Calculated properties

## Bi₂O₂(SO₃) (P1, triclinic)
HSE06 hybrid DFT results
calculated Eg^dir: 3.76 eV
calculated fundamental gap including spin–orbit effects: 2.55 eV
mass per unit volume: 7.41 g cm⁻³
energy above the lowest-energy combination of other phases: 100 meV atom⁻¹

## Ca₂PbO₄ (Pbam, orthorhombic)
HSE06 hybrid DFT results
calculated Eg^dir: 3.07 eV
calculated fundamental gap including spin–orbit effects: 2.79 eV
measured: band gap = 2.94 eV (orthorhombic, powder)

## LiSr4B3N6 (Im-3m)
HSE06 hybrid DFT results
calculated Eg^dir: 4.16 eV

## Mg2TiO4 (I4/mmm)
HSE06 hybrid DFT results
calculated Eg^dir: 3.56 eV

## InCrO₃ (R3c, rhombohedral)
HSE06 hybrid DFT results
calculated Eg^dir: 3.68 eV

## ScTa(PO₄)₂(SO₄) (Cc, monoclinic)
HSE06 hybrid DFT results
calculated Eg^dir: 4.93 eV
calculated fundamental gap including spin–orbit effects: 4.88 eV

## Ba₂Zr₇O₁₆ (R-3, rhombohedral)
HSE06 hybrid DFT results
calculated Eg^dir: 5.67 eV

## CaLa₁₁In₈Ga₁₂O₄₈ (F222, orthorhombic)
r2SCANh results
calculated Eg^dir: 0.32 eV
mass per unit volume: 6.31 g cm⁻³
energy above the lowest-energy combination of other phases: 18 meV atom⁻¹

## HgZn₃S₄ (I-42m, tetragonal)
HSE06 hybrid DFT results
calculated Eg^dir: 2.42 eV
calculated fundamental gap including spin–orbit effects: 2.40 eV

## Tl₂Ca₃O₆ (Pbam, orthorhombic)
HSE06 hybrid DFT results
calculated Eg^dir: 1.80 eV

## scheelite-type SrWO₄
HSE06 hybrid DFT results
calculated Eg^dir: 6.04 eV
calculated fundamental gap including spin–orbit effects: 6.00 eV

## ZrSnTe4 (Cmc21)
HSE06 hybrid DFT results
calculated Eg^dir: 0.84 eV
calculated fundamental gap including spin–orbit effects: 0.64 eV

## WN2 (P6422)
HSEsol results
calculated Eg^dir: 1.80 eV
calculated fundamental gap including spin–orbit effects: 1.61 eV
mass per unit volume: 5.75 g cm⁻³
energy above the lowest-energy combination of other phases: 327 meV atom⁻¹
measured: WN2 (phase not stated): density = 7.7 g/cm³ (298 K)

## CaYBiSe4 (P2/m)
HSE06 hybrid DFT results
calculated Eg^dir: 2.03 eV
mass per unit volume: 5.38 g cm⁻³
energy above the lowest-energy combination of other phases: 21 meV atom⁻¹

## Sr₃AlAs₃ (Cmce, orthorhombic)
HSE06 hybrid DFT results
calculated Eg^dir: 1.60 eV
calculated fundamental gap including spin–orbit effects: 1.53 eV

## CdAlAsSe (R3m, rhombohedral)
r2SCAN+rVV10 results
calculated Eg^dir: 1.62 eV

## BaCuSiTe₃ (Pc, monoclinic)
HSE06 hybrid DFT results
calculated Eg^dir: 2.27 eV
calculated fundamental gap including spin–orbit effects: 1.96 eV
measured: BaCuSiTe3 (monoclinic): band gap = 1.65 eV

## Pr3Re2O10 (C2/m)
HSE06 hybrid DFT results
remark: 4f levels left out
calculated Eg^dir: 1.43 eV

## Ag2HgGeTe2S2 (C2)
HSE06 hybrid DFT results
calculated Eg^dir: 1.12 eV

## Li2CdGeS4 (Pmn21)
HSE06 hybrid DFT results
calculated Eg^dir: 3.51 eV
calculated fundamental gap including spin–orbit effects: 3.49 eV
measured: optical gap = 3.1 eV (diffuse-reflectance spectroscopy), band gap = 3.15 eV

## GaBF4 (I-42m)
HSE06 hybrid DFT results
calculated Eg^dir: 6.16 eV

## Hg₃In₂Se₆ (R3, rhombohedral)
HSEsol results
calculated Eg^dir: 0.89 eV
mass per unit volume: 6.89 g cm⁻³
energy above the lowest-energy combination of other phases: 15 meV atom⁻¹

## beta-NaFeO2-type ZnGeN₂
HSE06 hybrid DFT results
calculated Eg^dir: 3.30 eV
measured: band gap = 3.3 eV (orthorhombic)

## Ba₂MgBr₆ (P2₁/c, monoclinic)
HSE06 hybrid DFT results
calculated Eg^dir: 5.71 eV

## Na₂Zn₂S₃ (P2₁/c, monoclinic)
HSE06 hybrid DFT results
calculated Eg^dir: 3.20 eV
mass per unit volume: 2.99 g cm⁻³
energy above the lowest-energy combination of other phases: 43 meV atom⁻¹
measured: Na2Zn2S3 (C2/c): band gap = 3.6 eV (powder, diffuse reflectance)

## CaPdF₆ (R-3, rhombohedral)
PBE0 results
calculated Eg^dir: 5.43 eV
mass per unit volume: 3.45 g cm⁻³
energy above the lowest-energy combination of other phases: -120 meV atom⁻¹
measured: density = 3.81 g/cm³ (LiSbF6 type, X-ray)

## HgZn₂Te₃ (Cc, monoclinic)
HSE06 hybrid DFT results
calculated Eg^dir: 1.44 eV
calculated fundamental gap including spin–orbit effects: 1.14 eV

## Tl₂PbHfSe₄ (C2/c, monoclinic)
HSE06 hybrid DFT results
calculated Eg^dir: 2.03 eV
calculated fundamental gap including spin–orbit effects: 0.74 eV

## LaY₇O₁₂ (C2/c, monoclinic)
HSE06 hybrid DFT results
calculated Eg^dir: 5.64 eV

## Bi₄O₇ (P-1, triclinic)
HSE06 hybrid DFT results
calculated Eg^dir: 2.32 eV
calculated fundamental gap including spin–orbit effects: 2.14 eV
measured: band gap = 1.82 eV (powder, UV-vis diffuse reflectance)

## wurtzite CdSe (P63mc)
HSE06 hybrid DFT results
calculated Eg^dir: 1.58 eV
calculated fundamental gap including spin–orbit effects: 1.45 eV
measured: band gap = 1.73 eV (bulk), band gap = 1.7 eV (300 K)

## Cs₂BiSb₂ (Fmmm, orthorhombic)
r2SCANh results
calculated Eg^dir: 0.75 eV
mass per unit volume: 4.73 g cm⁻³
energy above the lowest-energy combination of other phases: 16 meV atom⁻¹